First-principles data

At the DFT-PBEsol level, BaInAlTe4 (space group P4/nbm) shows a formation enthalpy of -0.8 eV atom⁻¹.

According to r²SCAN+D3(BJ), CsRb2LuI6 (space group R3) (remark: doubtful: it includes the strain energy of another functional's geometry) has a formation enthalpy of -1.9 eV atom⁻¹.

At the optB88-vdW level, NaTlCdSe2 (space group C2/m) shows a formation enthalpy of -0.8 eV atom⁻¹.

According to WC, MgZn2SSe2 (space group P3m1) has a formation enthalpy of -0.8 eV atom⁻¹.

At the DFT-r2SCAN level, SrMg2P2 (space group P-3m1) shows a formation enthalpy of -1.2 eV atom⁻¹.

At the WC level, Y4Sc2C3 (space group C2/m) (remark: doubtful: it includes the strain energy of another functional's geometry) shows a formation enthalpy of -0.4 eV atom⁻¹.

At the DFT (LDA) level, ZrIrAgAl (space group F-43m) shows a formation enthalpy of -0.6 eV atom⁻¹.

At the r²SCAN+SOC level, AuZnGe (space group F-43m) shows a formation enthalpy of -0.1 eV atom⁻¹.

According to DFT-r2SCAN, Sn2Ge2Te5Se3 (space group P1) (remark: doubtful: it relaxed to a cell whose proportions differ from the given one's by over 8%) has a formation enthalpy of -0.2 eV atom⁻¹.

According to r²SCAN+SOC, SrCaBr4 (space group Cmmm) has a formation enthalpy of -2.5 eV atom⁻¹.

At the DFT-PBEsol level, YScPt (space group P4/nmm) shows a formation enthalpy of -0.9 eV atom⁻¹.

According to PET-OMat-S (machine-learned potential), Hf2Sn2Te5S3 (space group P1) (remark: doubtful: it includes the strain energy of another functional's geometry) has a formation enthalpy of -0.6 eV atom⁻¹.

At the MACE-MPA-0 (machine-learned potential) level, AgMgCuSe2 (space group P2/c) shows a formation enthalpy of -0.5 eV atom⁻¹.

According to PBEsol+D3, B7PSb6 (space group I-4m2) (remark: doubtful: it includes the strain energy of another functional's geometry) has a formation enthalpy of 0.3 eV atom⁻¹.

According to DFT-PBEsol, CuAlSSe (space group Cc) has a formation enthalpy of -0.7 eV atom⁻¹.

At the revTPSS level, Rh2AuZn3 (space group Cmmm) (remark: doubtful: it includes the strain energy of another functional's geometry) shows a formation enthalpy of -0.4 eV atom⁻¹.

According to DFT-PBEsol, SnSi4GeC4 (space group Cm) has a formation enthalpy of 0.2 eV atom⁻¹.

According to PET-OMat-S (machine-learned potential), Al2NP (space group P3m1) has a formation enthalpy of -0.7 eV atom⁻¹.

At the MACE-MPA-0 (machine-learned potential) level, Sc2ZrZn6 (space group P6/mmm) shows a formation enthalpy of -0.3 eV atom⁻¹.

According to PBEsol+D3(BJ), Cs2RbInF4 (space group P2/m) has a formation enthalpy of -2.4 eV atom⁻¹.

Measurements on Al3Zr (D023 tetragonal (tI16), I4/mmm) find a formation enthalpy of -206.4 kJ/mol (298 K, solution calorimetry in liquid Al). At the PET-OMAD-S (machine-learned potential) level, zirconium trialuminide (space group P4/mmm) shows a formation enthalpy of -0.2 eV atom⁻¹.

At the rVV10 level, In2Ga4TeS3Se2 (space group Cm) shows a formation enthalpy of -0.5 eV atom⁻¹.

According to DFT-r2SCAN, Ru3IrGa4 (space group Im-3m) has a formation enthalpy of -0.4 eV atom⁻¹.

According to DFT-r2SCAN, CsRbSrS2O8 (space group R3m) has a formation enthalpy of -2.2 eV atom⁻¹.

According to PET-MAD-S 1.6 (machine-learned potential), CaSiPAs (space group I2_12_12_1) has a formation enthalpy of -0.7 eV atom⁻¹.

According to DFT-HSE06, SnWS2Te2 (space group P-6m2) (remark: doubtful: it includes the strain energy of another functional's geometry) has a formation enthalpy of -0.1 eV atom⁻¹.

At the SevenNet-0 (machine-learned potential) level, Pb4SeTe3 (space group P4/mmm) shows a formation enthalpy of -0.5 eV atom⁻¹.

According to DFT-PBEsol, ScGaN2 (space group P-3m1) has a formation enthalpy of -1.1 eV atom⁻¹.

According to BEEF-vdW, Ti2SSeTe2 (space group Pm) has a formation enthalpy of -1.0 eV atom⁻¹.

According to PET-MAD-S 1.6 (machine-learned potential), Ru5Rh (space group P-62m) has a formation enthalpy of 0.0 eV atom⁻¹.

Experimentally, TaAl (phase not stated) has a formation enthalpy of -19.2 kcal/mol, or -0.416 eV/atom (298 K). At the RPA@r²SCAN level, TaAl (space group P-6m2) shows a formation enthalpy of -0.2 eV atom⁻¹.

At the DFT-HSE06 level, MgAgAs (space group P4/nmm) shows a formation enthalpy of -0.4 eV atom⁻¹.